When ordered Sc<sub>0.5</sub>Al<sub>0.5</sub>N [P3m1] is calculated with DFT (PBEsol), the calculated energy gap is 3.09 eV. When the (001) surface of Ni3Sn2 [Pnma] (4.1 Å film) is calculated with PW91, the calculated energy gap is 0.00 eV. When TiSiO<sub>4</sub> [Cmmm] is calculated with hybrid DFT (HSE06), the calculated energy gap is 2.61 eV. When a sheet of MoTeSe is calculated with DFT (PBEsol), the calculated energy gap is 1.23 eV. We ran DFT (PBE) on a sheet of NbMoS4 [C2/m] (2 layers) and found that its calculated energy gap is 0.00 eV. We ran PBE+D3(BJ) on a sheet of hexagonal GaTe [P63/mmc] (4 layers) and found that its calculated energy gap is 0.38 eV. When GaTe (P63/mmc) is measured, the smallest direct gap is 1.45 eV (film, optical transmission). We ran DFT (PBE) on zincblende ZnSe and found that its calculated energy gap is 1.15 eV. Experiment gives it a band gap of 2.7 eV (bulk). We ran DFT (r2SCAN) on ZrTi4N5 [I4/m] and found that its calculated energy gap is 0.00 eV. When the (110) facet of CsTlClI [P4mm] (13.7 Å thick film) is calculated with DFT (r2SCAN), the calculated energy gap is 3.34 eV. We ran SCAN on zinc-blende SiGe [F-43m] and found that its calculated energy gap is 0.78 eV. As measured, Si0.5Ge0.5 (alloy, amorphous) has an optical gap of 1.43 eV (film, hydrogenated a-Si,Ge:H, about 50 at.% Ge, magnetron sputtered, Tauc plot). We ran r2SCAN+D3(BJ) on the (11-20) facet of ordered In<sub>0.5</sub>Al<sub>0.5</sub>P<sub>0.5</sub>Sb<sub>0.5</sub> [P3m1] (8.5 Å thick film) and found that its calculated energy gap is 1.14 eV. When the (0001) facet of β-Ge<sub>3</sub>N<sub>4</sub> [P6<sub>3</sub>/m] (4.6 Å thick film) is calculated with DFT (PBE), the calculated energy gap is 0.48 eV.